DFT results

We ran DFT-LDA on the gallium sulfide Ga2S3 [Imm2, #44] and found that its d_max from S to its first coordination shell is 2.304 Å.
Experimentally, unstrained ZnSiO3 (C2/c) has a volume of 11.05 Å³/atom (diffraction). We ran rigid-ion Morse (force field) on ZnSiO3 [Imm2, #44] (-2% strain applied along the [010] axis) and found that its cell volume per atom is 9 Å³ per atom.
Experiment gives MgF2 (P42/mnm) a band gap of 12.0 eV. We ran GW (G0W0@PBE) on fluorite MgF2 [Fm-3m, #225] and found that its calculated band gap is 10.1 eV.
When the barium zirconium titanium oxide Ba2ZrTiO6 [Pmm2, #25] (at 9 GPa) is calculated with PBEsol+U, the calculated minimum direct energy gap is 2.764 eV.